{"compound": "Ba₅Nb₂O₁₀", "space_group": "#6", "method": "r2SCAN meta-GGA", "cell volume per atom [Å³ per atom]": 17.2}
{"compound": "La₂Os", "space_group": "#139", "method": "DFT (PBE)", "cell volume per atom [Å³ per atom]": 25.0}
{"compound": "Na₂LaPt₂", "space_group": "#164", "method": "r2SCAN+rVV10", "cell volume per atom [Å³ per atom]": 24.5}
{"compound": "Ra₂BaZrO₅", "space_group": "#46", "method": "r2SCAN meta-GGA", "cell volume per atom [Å³ per atom]": 19.8}
{"compound": "LaBe₃N₃", "space_group": "#223", "method": "r2SCAN meta-GGA", "cell volume per atom [Å³ per atom]": 9.0}
{"compound": "ThPS", "space_group": "#129", "method": "r2SCAN meta-GGA", "cell volume per atom [Å³ per atom]": 21.6}
{"compound": "Ir₂Si", "space_group": "#225", "method": "DFT (PBE)", "cell volume per atom [Å³ per atom]": 15.0}
{"compound": "TbNiSi3", "space_group": "Cmmm", "method": "r2SCAN meta-GGA", "cell volume per atom [Å³ per atom]": 16.3}
{"compound": "NbOCl₂F", "space_group": "#113", "method": "r2SCAN+rVV10", "cell volume per atom [Å³ per atom]": 21.9}
{"compound": "PoO2", "space_group": "Fm-3m", "experiment": "volume = 15.33 Å³/atom (diffraction)", "method": "r2SCAN meta-GGA", "cell volume per atom [Å³ per atom]": 13.5}
{"compound": "ThPd₂", "space_group": "#63", "method": "r2SCAN meta-GGA", "cell volume per atom [Å³ per atom]": 20.7}
{"compound": "YO(NO3)", "space_group": "Pcca", "method": "r2SCAN+rVV10", "cell volume per atom [Å³ per atom]": 11.4}
{"compound": "rock salt zirconium(II) oxide", "space_group": "#225", "experiment": "volume = 12.33 Å³/atom (diffraction)", "method": "DFT (PBE)", "cell volume per atom [Å³ per atom]": 12.1}
{"compound": "LaNiAl", "space_group": "#12", "method": "r2SCAN meta-GGA", "cell volume per atom [Å³ per atom]": 20.9}
{"compound": "PdCd", "space_group": "#123", "experiment": "volume = 16.64 Å³/atom (diffraction)", "method": "DFT (PBEsol)", "cell volume per atom [Å³ per atom]": 16.5}
{"compound": "YSbF₈", "space_group": "#2", "method": "r2SCAN+rVV10", "cell volume per atom [Å³ per atom]": 12.7}
{"compound": "BaCaSiSe2S2", "space_group": "Pnma", "method": "r2SCAN meta-GGA", "cell volume per atom [Å³ per atom]": 28.5}
{"compound": "Cd₂OCl₂", "space_group": "#164", "method": "r2SCAN+rVV10", "cell volume per atom [Å³ per atom]": 19.1}
{"compound": "LiBaIr", "space_group": "#129", "method": "r2SCAN+rVV10", "cell volume per atom [Å³ per atom]": 22.1}
{"compound": "LiMgI₃", "space_group": "#162", "method": "r2SCAN+rVV10", "cell volume per atom [Å³ per atom]": 33.9}
{"compound": "Zn3S2F2", "space_group": "I-4m2", "method": "DFT (PBE)", "cell volume per atom [Å³ per atom]": 17.5}
{"compound": "BaSrFe₂O₆", "space_group": "#123", "method": "r2SCAN+U", "cell volume per atom [Å³ per atom]": 11.9}
{"compound": "beta-germanium(IV) selenide", "method": "optB86b-vdW", "cell volume per atom [Å³ per atom]": 29.0}
{"compound": "Cs₂NaRhI₆", "space_group": "#225", "method": "r2SCAN+rVV10", "cell volume per atom [Å³ per atom]": 38.7}
{"compound": "LaHfTa₅Mo₃", "space_group": "#129", "method": "r2SCAN meta-GGA", "cell volume per atom [Å³ per atom]": 19.3}
{"compound": "Mg₅Ni₂Si₄", "space_group": "#12", "method": "r2SCAN meta-GGA", "cell volume per atom [Å³ per atom]": 16.4}
{"compound": "Na₄MgHgF₈", "space_group": "#2", "method": "r2SCAN+rVV10", "cell volume per atom [Å³ per atom]": 13.4}
{"compound": "Ba₂TeI₃", "space_group": "#2", "method": "r2SCAN+rVV10", "cell volume per atom [Å³ per atom]": 42.6}
{"compound": "Ba₃La₃Rh₁₁", "space_group": "#156", "method": "DFT (PBE)", "cell volume per atom [Å³ per atom]": 21.2}
{"compound": "Th₂N₂S", "space_group": "#164", "method": "HSE06 hybrid DFT", "cell volume per atom [Å³ per atom]": 19.2}
{"compound": "La₂CuSi₂", "space_group": "#63", "method": "DFT (PBEsol)", "cell volume per atom [Å³ per atom]": 22.2}
{"compound": "ThAl2Si2", "space_group": "P4/mmm", "method": "r2SCAN meta-GGA", "cell volume per atom [Å³ per atom]": 18.5}